Simulation summary

With spline MEAM (force field), we obtain for molybdenum (-1% uniaxial strain along [110]) a volume of 15.8 Å³/atom. Experimentally, unstrained Mo (Im-3m) has a volume of 15.58 Å³/atom (diffraction). With TM, we obtain for IrPt (R-3m) a volume of 14.6 Å³/atom. Calculations on Al₂S₂Te (#109) with PET-OMAD-S (machine-learned potential) yield a volume of 24.9 Å³/atom. Calculations on TaPd (P4/nmm) (-1.5% biaxial strain in the (001) plane) with HISS yield a volume of 16.1 Å³/atom.